TaMoCo3Si (P6_3mc, no. 186) by r²SCAN → net magnetization 0.17 Bohr magnetons per atom
Cs2NSe6 (P-1, no. 2) by r²SCAN → mass density 3.81 g cm⁻³, ΔE vs. competing phases 35 meV per atom, energy of cohesion 2.92 eV per atom
GdFePO (P4/nmm) by r²SCAN → mass density 6.96 g cm⁻³, ΔE vs. competing phases -37 meV per atom, energy of cohesion 5.77 eV per atom, electronic density of states at the Fermi level N(EF) 0.05 per eV per atom
scandium chromite (ScCrO3) (R-3, no. 148) by HSE → calculated lowest direct bandgap 4.78 eV
KZrVF6 (F-43m) by r²SCAN+U → calculated lowest direct bandgap 0.79 eV
Mn2ThO6 (P-31m, no. 162) by a Pourbaix diagram (r²SCAN+U, with tabulated energies of ions and oxides) → maximum percentage of non-O, non-H atoms lost to dissolution or gas evolution at pH 14 from 0.6 to 1.5 V 67 %, volume of O-bearing solid corrosion products normalised to the parent volume where the parent is least stable in the 0.6 to 1.5 V window at pH 14 0.4, highest energy above the Pourbaix hull at pH 14 for potentials from 0.6 to 1.5 V 0.11 eV per atom
Mn2SnF12 (R-3) by r²SCAN+U (remark: the magnetic order is undecided) → maximum on-site magnetic moment 2.35 μ_B, saturation magnetisation μ_0M_s 0.35 T, FM stabilisation energy against the most favourable competing order 0.0 meV per magnetic atom
LiMg2MnH6 (P-3m1, no. 164) by r²SCAN → net magnetization 0.00 Bohr magnetons per atom
ThRhBi (F-43m, no. 216) by GGA-PBE → enthalpy of formation -0.85 eV per atom
ordered FeSe0.5S0.5 (P4mm, no. 99), transition: Néel by r²SCAN linear response, mean field → linear-response MFA antiferromagnetic transition temperature T_N 588 K
K3P7S19 (P1, no. 1) by DD-r²SCANH → DD-r²SCANH direct–fundamental gap difference Eg,dir − Eg 0.06 eV
potassium hexabromostannate(IV) (K2SnBr6) (Pc, no. 7) by GGA-PBEsol → net magnetization 0.00 Bohr magnetons per atom
Tl2CdSnSe4 (I-42m, no. 121) by r²SCAN+rVV10 → volume 27.9 Å3/atom
defect chalcopyrite cadmium selenogallate by r²SCAN, on the structure from HSEsol, of the electrons alone, at long wavelengths → r2SCAN refractive index 2.569, r²SCAN-calculated refractive index anisotropy Δn 0.008
HfZr5Rh3 (Fmmm, no. 69) by r²SCAN → mass density 8.78 g cm⁻³, ΔE vs. competing phases 24 meV per atom, energy of cohesion 6.27 eV per atom, electronic density of states at the Fermi level N(EF) 1.29 per eV per atom
Na3Mg2Cd4P5 (R-3m, no. 166) by r²SCAN → enthalpy of formation -0.48 eV per atom
CuCoO3 (R-3, no. 148) by r²SCAN+rVV10 → net magnetization 0.00 Bohr magnetons per atom
Cr2O3F (Amm2) by r²SCAN+U → net magnetization 0.83 Bohr magnetons per atom
EuCl2 (Pnma) by r²SCAN+rVV10 → enthalpy of formation -2.84 eV per atom; vs measured: formation enthalpy -2.83 eV/atom (298 K, solution calorimetry)
K5As2O4(N3)3 (P1, no. 1) by LDA → enthalpy of formation -0.90 eV per atom
Au3Zn (I4/mcm, no. 140) by r²SCAN → net magnetization 0.00 Bohr magnetons per atom
La2CuGa3 (P6/mmm, no. 191) by r²SCAN+rVV10 → modulus of rigidity (G) 41 GPa, E-modulus 104 GPa
beta-molybdenum digermanide (I4/mmm, no. 139), no spin by r²SCAN → enthalpy of formation -0.10 eV per atom
LuBi2InO6 (R3, no. 146) by r²SCAN+U → volume 14.9 Å3/atom
LuNbN2 (P6_3/mmc, no. 194), no spin by r²SCAN → mass density 10.55 g cm⁻³, energy of cohesion 6.83 eV per atom
GeAs2Te4 (C2/m, no. 12) by vdW-DF3-opt2 → volume 28.3 Å3/atom
YFeSbO6 (P312) by r²SCAN+U → enthalpy of formation -2.21 eV per atom
HoMgPd (P-62m, no. 189) by r²SCAN (remark: 4f moments left out) → net magnetization 0.00 Bohr magnetons per atom
TlTaF6 (R-3, no. 148) by HSE → calculated lowest direct bandgap 5.97 eV
rubidium germanium trichloride (RbGeCl3) (Pc, no. 7) by HSE → calculated VBM–CBM gap 3.28 eV; vs measured: RbGeCl3 (P21/m): optical gap 3.9 eV (powder, UV-visible absorption edge)
MoTc2Ga2Ge4 (I4/mmm), no spin by r²SCAN → volume 14.6 Å3/atom
hollandite-type KV4O8, double counting: following, kelvin: 600 by PBEsol+DMFT at 600 K → DMFT magnetic-ion character of the band-edge states (lesser of the two edge values, 0 if there is no gap or a broad band defines it) 0.0 %